{"formula": "Bi8Te3", "sg": "C2/m", "xc": "r²SCAN+rVV10", "lattice parameter along the a axis [Å]": 7.781, "unit-cell edge length b [Å]": 4.470, "length of lattice vector c [Å]": 22.24}
{"formula": "Ni3Pd", "sg": "P4/mmm", "xc": "PBEsol", "lattice parameter along the a axis [Å]": 2.574, "length of lattice vector c [Å]": 6.949, "mass per unit volume [g/cm^3]": 10.19, "mean distance to the closest neighbouring atom [Å]": 2.463, "minimum interatomic distance [Å]": 2.426}
{"formula": "PtNbS4", "sg": "P-3m1", "case": "Sb substituting for S (Sb_S) (next to 3 Nb), 1 in 16", "xc": "r²SCAN+D3(BJ)", "lattice parameter along the a axis [Å]": 3.473, "length of lattice vector c [Å]": 11.18, "mean dopant–neighbour distance over the 3 closest atoms [Å]": 2.851, "change in cell volume per atom [%]": 0.934}
{"formula": "SrRhAl4Si2", "sg": "P4/mmm", "xc": "r2SCAN", "lattice parameter along the a axis [Å]": 4.200, "length of lattice vector c [Å]": 8.325}
{"formula": "GaInAgLa", "sg": "F-43m", "case": "Cd substituting for In (Cd_In), 25% Cd", "xc": "r2SCAN", "remark": "doubtful: the k-mesh, or the interpolation on it, may be too coarse", "lattice parameter along the a axis [Å]": 7.164, "mean dopant–neighbour distance over the 8 closest atoms [Å]": 3.092, "change in cell volume per atom [%]": -0.980}
{"formula": "Ga8Se5S3", "sg": "P3m1", "case": "Ge substituting for Ga (Ge_Ga) (site 2 of 8), 1 in 24", "xc": "r²SCAN+D3(BJ)", "lattice parameter along the a axis [Å]": 3.702, "length of lattice vector c [Å]": 31.70, "mean dopant–neighbour distance over the 4 closest atoms [Å]": 2.470, "change in cell volume per atom [%]": 0.425}
{"formula": "Sc6IrAs2", "sg": "P-62m", "xc": "r2SCAN", "lattice parameter along the a axis [Å]": 7.355, "length of lattice vector c [Å]": 3.884, "mass per unit volume [g/cm^3]": 5.584, "mean distance to the closest neighbouring atom [Å]": 2.794, "minimum interatomic distance [Å]": 2.677}
{"formula": "Ni5Pt3Mn2", "sg": "P4/mmm", "xc": "PBEsol", "lattice parameter along the a axis [Å]": 2.685, "length of lattice vector c [Å]": 17.11}
{"formula": "Al5Y4La", "sg": "P4/mmm", "xc": "r2SCAN", "lattice parameter along the a axis [Å]": 3.646, "length of lattice vector c [Å]": 18.23}
{"formula": "L12 Ru3Nb", "case": "Ag substituting for Ru (Ag_Ru), 1 in 24", "xc": "r2SCAN", "lattice parameter along the a axis [Å]": 3.879, "mean dopant–neighbour distance over the 12 closest atoms [Å]": 2.787, "change in cell volume per atom [%]": 0.548}
{"formula": "zinc-blende GaN", "case": "Mn substituting for Ga (Mn_Ga), 1 in 16", "xc": "r2SCAN", "lattice parameter along the a axis [Å]": 4.504, "mean dopant–neighbour distance over the 4 closest atoms [Å]": 1.981, "change in cell volume per atom [%]": 0.384}
{"formula": "MnHf3Sc3Te2", "sg": "P-62m", "xc": "PBEsol", "lattice parameter along the a axis [Å]": 7.687, "length of lattice vector c [Å]": 3.613, "mass per unit volume [g/cm^3]": 8.806, "mean distance to the closest neighbouring atom [Å]": 2.788, "mean interatomic distance between tellurium and its 9 nearest neighbouring atoms [Å]": 2.986}
{"formula": "Sr2P2O7", "sg": "C2/m", "case": "Sn substituting for P (Sn_P), 16.7% Sn", "xc": "r2SCAN", "lattice parameter along the a axis [Å]": 7.092, "unit-cell edge length b [Å]": 9.909, "length of lattice vector c [Å]": 4.795, "mean dopant–neighbour distance over the 4 closest atoms [Å]": 1.959, "change in cell volume per atom [%]": 2.348}
{"formula": "MgNa4Ge2Se6", "sg": "C2", "case": "Li substituting for Na (Li_Na) (site 4 of 4), 1 in 8", "xc": "r2SCAN", "lattice parameter along the a axis [Å]": 7.664, "unit-cell edge length b [Å]": 11.89, "length of lattice vector c [Å]": 7.097, "mean dopant–neighbour distance over the 6 closest atoms [Å]": 2.929, "change in cell volume per atom [%]": -1.484}
{"formula": "Zn2Mg2CsAs3", "sg": "Pmmm", "case": "Au substituting for Zn (Au_Zn), 1 in 8", "xc": "r2SCAN", "lattice parameter along the a axis [Å]": 4.224, "unit-cell edge length b [Å]": 4.358, "length of lattice vector c [Å]": 10.96, "mean dopant–neighbour distance over the 8 closest atoms [Å]": 2.990, "change in cell volume per atom [%]": 0.659}
{"formula": "Al3Ti", "sg": "I4/mmm", "case": "Cd substituting for Ti (Cd_Ti) (site 2 of 2), 12.5% Cd", "xc": "r2SCAN", "lattice parameter along the a axis [Å]": 3.896, "length of lattice vector c [Å]": 33.39, "mean dopant–neighbour distance over the 12 closest atoms [Å]": 2.884, "change in cell volume per atom [%]": 1.553}
{"formula": "Zn3HgS4", "sg": "P-43m", "case": "Cl substituting for S (Cl_S), 12.5% Cl", "xc": "r2SCAN", "lattice parameter along the a axis [Å]": 5.592, "mean dopant–neighbour distance over the 4 closest atoms [Å]": 2.604, "change in cell volume per atom [%]": 3.910}
{"formula": "CdAuCsTe2", "sg": "C2/m", "case": "Bi substituting for Te (Bi_Te), 1 in 12", "xc": "PBEsol", "lattice parameter along the a axis [Å]": 6.986, "unit-cell edge length b [Å]": 14.21, "length of lattice vector c [Å]": 7.098, "mean dopant–neighbour distance over the 3 closest atoms [Å]": 2.813, "change in cell volume per atom [%]": -0.173}
{"formula": "Ba2Pd4InSn3", "sg": "P-4m2", "xc": "r2SCAN", "lattice parameter along the a axis [Å]": 4.781, "length of lattice vector c [Å]": 10.73}
{"formula": "Na4SnSe4", "sg": "P-421c", "xc": "r2SCAN", "lattice parameter along the a axis [Å]": 8.160, "length of lattice vector c [Å]": 7.282, "mass per unit volume [g/cm^3]": 3.607, "mean distance to the closest neighbouring atom [Å]": 2.708, "minimum interatomic distance [Å]": 2.542, "observed": "a = 8.167 Å (single crystal, 296 K, single-crystal X-ray diffraction); Na4SnSe4 (tetragonal): density 3.61 g/cm³ (single crystal, calculated from X-ray cell)"}
{"formula": "Sn2In3CoCa3", "sg": "P-62m", "xc": "r2SCAN", "lattice parameter along the a axis [Å]": 8.045, "length of lattice vector c [Å]": 3.945}
{"formula": "ZrFe", "sg": "Pm-3m", "xc": "r2SCAN", "lattice parameter along the a axis [Å]": 3.158}
{"formula": "LaFeIrSi2", "sg": "I-4m2", "xc": "r2SCAN", "lattice parameter along the a axis [Å]": 4.099, "length of lattice vector c [Å]": 10.14, "mass per unit volume [g/cm^3]": 8.636, "mean distance to the closest neighbouring atom [Å]": 2.521, "minimum interatomic distance [Å]": 2.347}
{"formula": "YSc4In3N8", "sg": "Cm", "case": "O substituting for N (site 7 of 8), 1 in 16", "xc": "r2SCAN", "lattice parameter along the a axis [Å]": 10.27, "unit-cell edge length b [Å]": 4.641, "length of lattice vector c [Å]": 9.193, "mean dopant–neighbour distance over the 6 closest atoms [Å]": 2.349, "change in cell volume per atom [%]": -0.088}
{"formula": "Cd2LaCa", "sg": "Fm-3m", "case": "Sc substituting for Ca (Sc_Ca), 25% Sc", "xc": "r2SCAN", "lattice parameter along the a axis [Å]": 7.687, "mean dopant–neighbour distance over the 8 closest atoms [Å]": 3.196, "change in cell volume per atom [%]": -2.428}
{"formula": "Ge2S3Se", "sg": "Cm", "case": "P substituting for S (P_S) (site 2 of 3), 16.7% P", "xc": "r²SCAN+D3(BJ)", "lattice parameter along the a axis [Å]": 11.18, "unit-cell edge length b [Å]": 5.932, "length of lattice vector c [Å]": 5.311, "mean dopant–neighbour distance over the 2 closest atoms [Å]": 2.315, "change in cell volume per atom [%]": -2.354}
{"formula": "Fe2CrMn", "sg": "Immm", "xc": "PBEsol", "lattice parameter along the a axis [Å]": 3.938, "unit-cell edge length b [Å]": 3.941, "length of lattice vector c [Å]": 5.574, "mass per unit volume [g/cm^3]": 8.393, "mean distance to the closest neighbouring atom [Å]": 2.412, "mean interatomic distance between chromium and its 8 nearest neighbouring atoms [Å]": 2.413}
{"formula": "Zn7Pd2Sc3", "sg": "C2/m", "case": "Cd substituting for Pd (Cd_Pd), 1 in 6", "xc": "r2SCAN", "lattice parameter along the a axis [Å]": 8.977, "unit-cell edge length b [Å]": 5.179, "length of lattice vector c [Å]": 8.988, "mean dopant–neighbour distance over the 6 closest atoms [Å]": 2.698, "change in cell volume per atom [%]": 1.006}
{"formula": "BiTeO4", "sg": "P1", "xc": "r2SCAN", "lattice parameter along the a axis [Å]": 5.607, "unit-cell edge length b [Å]": 7.007, "length of lattice vector c [Å]": 9.989}
{"formula": "WMn3O6", "sg": "R3", "xc": "r2SCAN", "lattice parameter along the a axis [Å]": 5.284, "length of lattice vector c [Å]": 14.03, "observed": "a = 5.323, c = 14.059 Å (Ni3TeO6-type, 290 K, hexagonal setting, combined synchrotron X-ray and neutron powder Rietveld refinement)"}
{"formula": "AlGaAsSb", "sg": "R3m", "case": "Pb substituting for Ga (Pb_Ga) (next to 4 As), 1 in 8", "xc": "r2SCAN", "lattice parameter along the a axis [Å]": 4.234, "length of lattice vector c [Å]": 41.15, "mean dopant–neighbour distance over the 4 closest atoms [Å]": 2.774, "change in cell volume per atom [%]": 2.578}
{"formula": "Y2BiO2", "sg": "I4/mmm", "case": "Re substituting for Y, 1 in 10", "xc": "r2SCAN", "lattice parameter along the a axis [Å]": 3.852, "length of lattice vector c [Å]": 13.02, "mean dopant–neighbour distance over the 4 closest atoms [Å]": 2.093, "change in cell volume per atom [%]": -4.280}